Simulation summary

- rhombohedral LiF2H (R-3m, #166), (0001) biaxial strain, ε = -2%: PBE+D3(BJ) V/N 8 Å^3/atom
- tetragonal RuNb: PET-OMat-S (machine-learned potential) V/N 16 Å^3/atom; vs experiment: volume = 15.88 Å³/atom (diffraction)
- monoclinic cobalt monogermanide: DFT-PBE V/N 14 Å^3/atom
- ZrNb2Si3O12 (P1): DFT-PBEsol V/N 16 Å^3/atom
- rhombohedral ordered In1.5Al0.5O3 (R3, #146), (0001) biaxial strain, ε = -0.8%: SevenNet-l3i5 (machine-learned potential) V/N 12 Å^3/atom
- orthorhombic MoHfP2 (Imm2, #44), uniaxial [100] strain of -3.6%: DFT-PBE V/N 16 Å^3/atom
- tetragonal ordered Ge0.9Si0.1 (I-4m2, #119): Tersoff (force field) V/N 22 Å^3/atom
- hexagonal Mo2Ti2C3Si (P6_3/mmc, #194), (0001) biaxial strain, ε = -1.6%: SevenNet-0 (machine-learned potential) V/N 12 Å^3/atom
- spinel tricobalt tetrasulfide, (001) biaxial strain, ε = -1%: PET-MAD-S 1.6 (machine-learned potential) V/N 14 Å^3/atom; vs experiment: unstrained Co3S4 (Fd-3m): volume = 14.91 Å³/atom (diffraction)
- ZrSiC2 (P3m1): DFT-PBEsol V/N 13 Å^3/atom
- rhombohedral ordered In0.5Al0.5As0.5Sb0.5 (R3m, #160), uniaxial [0001] strain of -1.5%: PET-OMAD-S (machine-learned potential) V/N 28 Å^3/atom
- tetragonal LuSiGeNbO8 (I-4m2, #119), pressure: 8 GPa: rVV10 V/N 11 Å^3/atom
- monoclinic InCuF4 (C2/m, #12), (001) biaxial strain, ε = -1.6%: DFT (LDA) V/N 13 Å^3/atom
- RbTlSnF6 (P3m1): SevenNet-0 (machine-learned potential) V/N 18 Å^3/atom
- Ni (Fm-3m), at 12 GPa: ADP (force field) V/N 10 Å^3/atom; vs experiment: Ni (Fm-3m) at ambient pressure: volume = 10.94 Å³/atom (293 K, diffraction)
- monoclinic ordered W0.5Mo0.5O3 (P2_1, #4), uniaxial [100] strain of +2.25%: DFT-r2SCAN V/N 14 Å^3/atom